DFT results

The (101) surface of Ba3CaMg2 (P4/mmm) (8.2 Å film) was studied in r²SCAN+SOC, where its surface energy per unit area equals 0.46 J/m^2. Within WC, Cd1 Mg1 Te4 Zn2 (#121) is found to have a computed widest DOS gap near the Fermi level E_F of 1.142 eV and a computed gap between the highest occupied and lowest unoccupied levels of 1.142 eV. Fe2 Mg1 Mn1 N1 (#123) was studied in PBEsol, where its near-Fermi-level density of states (DOS, window half-width ≈ 0.4 eV) equals 0.901 states/eV per atom, its spin polarisation near the Fermi level equals -18.97 %, its G_H equals 109.6 GPa, its VRH-averaged elastic modulus E equals 277.1 GPa, its C11 equals 335.5 GPa and its C12 equals 107.2 GPa. Within r2SCAN, Se substituting for Te in LaBiTe (P4/nmm) (1 in 8) is found to have a unit cell dimension a of 4.487 Å, a c of 9.724 Å, a mean dopant-site bond length (CN = 5) of 3.210 Å and a relative change in volume per atom of -1.206 %. Within PBEsol, the (010) surface of Cd3ZnS3Se (Cm) (10.2 Å film) is found to have an IP of 5.94 eV. Within MACE-MPA-0 (machine-learned potential), Ni2 Si2 Sr1 (#139) is found to have a G_H of 46.58 GPa, a VRH-averaged elastic modulus E of 112.6 GPa, a C11 of 161.7 GPa, a C12 of 17.45 GPa, a C13 of 41.49 GPa and a C33 of 77.83 GPa. Within r2SCAN, Ba3 Mn1 N3 (#176) is found to have a unit cell dimension a of 8.113 Å, a c of 5.521 Å, a density of 5.371 g/cm^3, an average nearest-neighbour interatomic distance of 2.194 Å and a minimum interatomic distance of 1.723 Å. Experiment gives it a = 8.05 Å. Pd2 Se3 (#60) was studied in HSEsol, where its near-Fermi-level density of states (DOS, window half-width ≈ 0.4 eV) equals 0.417 states/eV per atom. Co1 Cu1 Ni1 Ti1 (1 1 0) (#99) (t_film = 4.2 Å) was studied in r2SCAN (remark: doubtful), where its maximum site-projected spin moment equals 1.366 Bohr magnetons. Within r2SCAN, HfV2Ga4 (I4/mmm) is found to have a volume of 15.1 Å³/atom. Within PBEsol, substitutional Bi on the Sn site (Bi(Sn)) in ζ-Cu10Sn3 (#176) (site fraction 1/6) is found to have a near-Fermi-level density of states (DOS, window half-width ≈ 0.4 eV) of 0.254 states/eV per atom. Within PBEsol, the (101) surface of Y5RuAg4 (P4/mmm) (10.3 Å film) is found to have an electron work function of 3.47 eV. Within MACE-MPA-0+D3(BJ) (machine-learned potential), a neutral Zr-on-Hf antisite (Zr(Hf)) (site 4 of 4) in Hf4 S1 Se9 Zr1 (#156) (45-site supercell, all Δμ = 0 relative to the elemental phases) is found to have a ΔE_f of 0.07 eV. Within HSE06, a neutral P vacancy (V(P)) (site 3 of 3) in Ga8 N1 P7 (#146) (cell size N_atoms = 32) is found to have a computed widest DOS gap near the Fermi level E_F of 0.514 eV and a computed gap between the highest occupied and lowest unoccupied levels of 0.000 eV. Within MACE-MPA-0 (machine-learned potential), Al4In2N5As (P1) is found to have a formation energy of -0.74 eV per atom. F6 Pd1 Zn1 (11-20) (#148) (t_film = 5.0 Å) was studied in r2SCAN, where its average nearest-neighbour interatomic distance equals 1.911 Å, its slab thickness between the outermost nuclei equals 4.257 Å and its minimum interatomic distance equals 1.866 Å.